Computed values

With EAM (force field), we obtain for Fe2Co3Ni3 (space group P4mm) an isotropic shear modulus μ (Hill approximation) of 60.45 GPa, a polycrystalline Young's modulus (Hill) of 161.1 GPa, a C11 of 193.9 GPa, a C12 of 143.8 GPa, a C13 of 143.6 GPa and a C33 of 193.0 GPa.
With GFN1-xTB (tight binding), we obtain for Ge5Si7 (space group Cm, #8) an isotropic shear modulus μ (Hill approximation) of 41.16 GPa and a polycrystalline Young's modulus (Hill) of 105.2 GPa.
With PET-OMat-S (machine-learned potential), we obtain for Sc3B5P8 (space group Pm, #6) an isotropic shear modulus μ (Hill approximation) of 53.68 GPa, a polycrystalline Young's modulus (Hill) of 127.1 GPa and a highest zone-center phonon frequency of the computed cell of 805.8 1/cm.
With MACE-MPA-0 (machine-learned potential), we obtain for CaFeCoAs2 (space group I-4m2, #119) (remark: doubtful: it relaxed to a cell whose proportions differ from the given one's by over 8%) an isotropic shear modulus μ (Hill approximation) of 45.62 GPa, a polycrystalline Young's modulus (Hill) of 114.8 GPa, a C11 of 181.3 GPa, a C12 of 43.10 GPa, a C13 of 51.98 GPa and a C33 of 89.69 GPa.
Calculations on CuMgZnGaS4 (space group I-4, #82) with SevenNet-0 (machine-learned potential) yield an isotropic shear modulus μ (Hill approximation) of 26.46 GPa, a polycrystalline Young's modulus (Hill) of 69.97 GPa, a highest zone-center phonon frequency of the computed cell of 323.7 1/cm and an energy relative to the composition-weighted average of CuZn2GaS4 and CuMg2GaS4 in their I-42m forms of 1.055 meV atom⁻¹.
With DFT (LDA), we obtain for Cd3HgSTe3 (space group P3m1, #156) an isotropic shear modulus μ (Hill approximation) of 14.41 GPa, a polycrystalline Young's modulus (Hill) of 39.30 GPa, a C11 of 67.58 GPa, a C12 of 40.45 GPa and a C13 of 34.10 GPa.
With MACE-MPA-0+D3(BJ) (machine-learned potential), we obtain for Si3GeC4 (space group P-43m, #215) an isotropic shear modulus μ (Hill approximation) of 147.7 GPa, a polycrystalline Young's modulus (Hill) of 359.2 GPa, an energy relative to the composition-weighted average of SiC and GeC in their F-43m forms of 7.307 meV atom⁻¹, a polycrystalline Poisson's ratio ν (Hill average) of 0.216, an empirically predicted hardness H_V of 22.30 GPa and a longitudinal wave velocity of the polycrystalline aggregate of 10.14 km/s.
Calculations on Al6Sb2PAs3 (space group P31m, #157) with PET-MAD-S 1.6 (machine-learned potential) yield an isotropic shear modulus μ (Hill approximation) of 36.10 GPa, a polycrystalline Young's modulus (Hill) of 91.03 GPa, a highest zone-center phonon frequency of the computed cell of 415.2 1/cm, an energy relative to the composition-weighted average of Al2PAs and Al2SbAs in their P3m1 forms of 0.147 meV atom⁻¹, a polycrystalline Poisson's ratio ν (Hill average) of 0.261 and an empirically predicted hardness H_V of 5.451 GPa.
Calculations on InVC2 (space group P3m1, #156) with SevenNet-l3i5 (machine-learned potential) yield an isotropic shear modulus μ (Hill approximation) of 38.44 GPa, a polycrystalline Young's modulus (Hill) of 103.4 GPa, a C11 of 195.2 GPa, a C12 of 124.9 GPa, a C13 of 57.30 GPa and a C33 of 158.6 GPa.
Calculations on CdMnSSe (space group R3m) with SevenNet-l3i5 (machine-learned potential) (remark: not the ground state) yield an isotropic shear modulus μ (Hill approximation) of 27.48 GPa, a polycrystalline Young's modulus (Hill) of 72.39 GPa, a C11 of 102.4 GPa, a C12 of 46.09 GPa, a C13 of 47.17 GPa and a C33 of 108.5 GPa.
Calculations on Sn3ZnO4 (space group Pmm2, #25) with MACE-MPA-0+D3(BJ) (machine-learned potential) yield an isotropic shear modulus μ (Hill approximation) of 16.89 GPa, a polycrystalline Young's modulus (Hill) of 44.64 GPa and a polycrystalline Poisson's ratio ν (Hill average) of 0.322.
Calculations on SnGeTi2O8 (space group Pmmm) with rigid-ion Morse (force field) yield an isotropic shear modulus μ (Hill approximation) of 132.8 GPa, a polycrystalline Young's modulus (Hill) of 335.8 GPa and a highest zone-center phonon frequency of the computed cell of 911.2 1/cm.
Calculations on FeCo2Pt3 (space group P4/mmm, #123) with MACE-MPA-0 (machine-learned potential) yield an isotropic shear modulus μ (Hill approximation) of 103.3 GPa, a polycrystalline Young's modulus (Hill) of 268.9 GPa, a C11 of 402.9 GPa, a C12 of 110.8 GPa, a C13 of 177.1 GPa and a C33 of 295.7 GPa.
With MACE-MPA-0 (machine-learned potential), we obtain for RuCoNi (space group P3m1, #156) an isotropic shear modulus μ (Hill approximation) of 124.5 GPa, a polycrystalline Young's modulus (Hill) of 315.9 GPa, a C11 of 435.1 GPa, a C12 of 163.2 GPa, a C13 of 117.4 GPa and a C33 of 394.6 GPa.
Calculations on Hf5ZrN6 (space group P-6m2, #187) with PET-OMat-S (machine-learned potential) yield an isotropic shear modulus μ (Hill approximation) of 143.1 GPa, a polycrystalline Young's modulus (Hill) of 357.5 GPa, a C11 of 455.8 GPa, a C12 of 143.0 GPa, a C13 of 116.4 GPa and a C33 of 475.0 GPa.
Calculations on TiTaCo8Cu2 (space group R3m) with MACE-MPA-0 (machine-learned potential) yield an isotropic shear modulus μ (Hill approximation) of 79.59 GPa, a polycrystalline Young's modulus (Hill) of 211.8 GPa, a C11 of 320.8 GPa, a C12 of 154.9 GPa, a C13 of 147.8 GPa and a C33 of 329.1 GPa.
Calculations on TaNbCN (space group Pmm2, #25) with PET-OMat-S (machine-learned potential) yield an isotropic shear modulus μ (Hill approximation) of 137.4 GPa, a polycrystalline Young's modulus (Hill) of 355.6 GPa and a polycrystalline Poisson's ratio ν (Hill average) of 0.294.
Calculations on Sr3CaMg8 (space group P3m1) with PET-MAD-S 1.6 (machine-learned potential) yield an isotropic shear modulus μ (Hill approximation) of 16.83 GPa, a polycrystalline Young's modulus (Hill) of 41.28 GPa, a highest zone-center phonon frequency of the computed cell of 238.6 1/cm, an energy relative to the composition-weighted average of SrMg2 and CaMg2 in their P63/mmc forms of 2.148 meV atom⁻¹, a polycrystalline Poisson's ratio ν (Hill average) of 0.226 and a longitudinal wave velocity of the polycrystalline aggregate of 4.648 km/s.
Calculations on Pb4S3Se (space group Pmmm) with DFT-PBEsol yield an isotropic shear modulus μ (Hill approximation) of 32.19 GPa, a polycrystalline Young's modulus (Hill) of 81.60 GPa, a polycrystalline Poisson's ratio ν (Hill average) of 0.267, a longitudinal wave velocity of the polycrystalline aggregate of 3.583 km/s, a v_t (polycrystal) of 2.019 km/s and a θ_D from elastic constants of 224.6 K.
Calculations on Mg3CdZn2O6 (space group P3m1) with MACE-MPA-0 (machine-learned potential) yield an isotropic shear modulus μ (Hill approximation) of 37.24 GPa, a polycrystalline Young's modulus (Hill) of 100.6 GPa, a C11 of 164.3 GPa, a C12 of 89.03 GPa, a C13 of 81.32 GPa and a C33 of 175.3 GPa.
With DFT-PBEsol, we obtain for TiSiO4 (space group C2, #5) an isotropic shear modulus μ (Hill approximation) of 14.22 GPa, a polycrystalline Young's modulus (Hill) of 31.07 GPa, a polycrystalline Poisson's ratio ν (Hill average) of 0.092, a longitudinal wave velocity of the polycrystalline aggregate of 3.848 km/s, a v_t (polycrystal) of 2.579 km/s and a θ_D from elastic constants of 319.4 K.
Calculations on PtCu6 (space group C2/m, #12) with MEAM (force field) yield an isotropic shear modulus μ (Hill approximation) of 47.77 GPa, a polycrystalline Young's modulus (Hill) of 129.8 GPa, a polycrystalline Poisson's ratio ν (Hill average) of 0.359, a longitudinal wave velocity of the polycrystalline aggregate of 4.431 km/s, a v_t (polycrystal) of 2.078 km/s and a θ_D from elastic constants of 301.2 K.
Calculations on Fe3CoNi3 (space group Imm2, #44) with MEAM (force field) yield an isotropic shear modulus μ (Hill approximation) of 69.13 GPa and a polycrystalline Young's modulus (Hill) of 184.3 GPa.
Calculations on pyrite-type PtAs2 with DFT-PBE yield an isotropic shear modulus μ (Hill approximation) of 82.72 GPa, a polycrystalline Young's modulus (Hill) of 206.0 GPa, a C11 of 288.1 GPa, a C12 of 58.27 GPa, a C44 of 66.24 GPa and a polycrystalline Poisson's ratio ν (Hill average) of 0.245.
With PET-OMat-S (machine-learned potential), we obtain for Ga2AlAs3 (space group Pm, #6) an isotropic shear modulus μ (Hill approximation) of 39.27 GPa, a polycrystalline Young's modulus (Hill) of 97.20 GPa, a highest zone-center phonon frequency of the computed cell of 353.5 1/cm, a polycrystalline Poisson's ratio ν (Hill average) of 0.238, an empirically predicted hardness H_V of 5.929 GPa and a longitudinal wave velocity of the polycrystalline aggregate of 5.000 km/s.
With EAM (force field), we obtain for W3Mo4 (space group C2/m) an isotropic shear modulus μ (Hill approximation) of 137.6 GPa, a polycrystalline Young's modulus (Hill) of 357.4 GPa, a polycrystalline Poisson's ratio ν (Hill average) of 0.298, a longitudinal wave velocity of the polycrystalline aggregate of 5.843 km/s, a v_t (polycrystal) of 3.133 km/s and a θ_D from elastic constants of 414.9 K.
Calculations on Al4AsP3O16 (space group I-4, #82) with MACE-MPA-0 (machine-learned potential) yield an isotropic shear modulus μ (Hill approximation) of 22.13 GPa, a polycrystalline Young's modulus (Hill) of 50.50 GPa, a C11 of 46.19 GPa, a C12 of 2.40 GPa, a C13 of 15.25 GPa and a C33 of 59.19 GPa.
With SevenNet-l3i5 (machine-learned potential), we obtain for rock-salt HfC an isotropic shear modulus μ (Hill approximation) of 173.3 GPa, a polycrystalline Young's modulus (Hill) of 419.6 GPa, a C11 of 501.9 GPa, a C12 of 111.5 GPa and a C44 of 160.1 GPa. When it is measured, the shear modulus is 179 GPa (rock salt), the Young's modulus is 464 GPa, the C11 is 500 GPa (B1 NaCl, 298 K), the C12 is 114 GPa (B1 NaCl, 298 K) and the C44 is 180 GPa.
Calculations on Pt4Tl2Bi3I3 (space group Cm, #8) with PET-MAD-S 1.6+D3(BJ) (machine-learned potential) yield an isotropic shear modulus μ (Hill approximation) of 12.50 GPa, a polycrystalline Young's modulus (Hill) of 32.85 GPa and a polycrystalline Poisson's ratio ν (Hill average) of 0.314.
Calculations on rock-salt CsBr (space group Fm-3m) with DFT (LDA) yield an isotropic shear modulus μ (Hill approximation) of 6.85 GPa, a polycrystalline Young's modulus (Hill) of 18.20 GPa, a C11 of 44.38 GPa, a C12 of 4.36 GPa, a C44 of 2.67 GPa and a polycrystalline Poisson's ratio ν (Hill average) of 0.329. Experiment gives CsBr (CsCl structure, Pm-3m) a Poisson's ratio of 0.259 (300 K, Hill average of single-crystal constants, ultrasonic pulse). Experiment gives CsBr (Pm-3m) a shear modulus of 8.9 GPa (298 K, Hill average of single-crystal elastic constants, ultrasonic). Experiment gives CsBr (cubic, Pm-3m) a Young's modulus of 23 GPa (293 K, polycrystalline average calculated from single-crystal elastic data).
With rigid-ion Morse (force field), we obtain for Sr3Zr2SnO9 (space group Cmmm, #65) an isotropic shear modulus μ (Hill approximation) of 97.35 GPa, a polycrystalline Young's modulus (Hill) of 245.7 GPa, a highest zone-center phonon frequency of the computed cell of 915.0 1/cm, a polycrystalline Poisson's ratio ν (Hill average) of 0.262, a longitudinal wave velocity of the polycrystalline aggregate of 7.362 km/s and a v_t (polycrystal) of 4.183 km/s.
With MACE-MPA-0+D3(BJ) (machine-learned potential), we obtain for In2Ga3As5 (space group Cm) an isotropic shear modulus μ (Hill approximation) of 25.76 GPa, a polycrystalline Young's modulus (Hill) of 67.90 GPa, a polycrystalline Poisson's ratio ν (Hill average) of 0.318, an empirically predicted hardness H_V of 3.889 GPa, a longitudinal wave velocity of the polycrystalline aggregate of 4.241 km/s and a v_t (polycrystal) of 2.190 km/s.